compound  symmetry  measured  theory  computed energy gap [eV]
tetragonal SrGeO3 (strontium germanate)  I4_1/a, #88  SrGeO3 (cubic perovskite, Pm-3m): band gap 2.7 eV  r2SCAN meta-GGA  2.9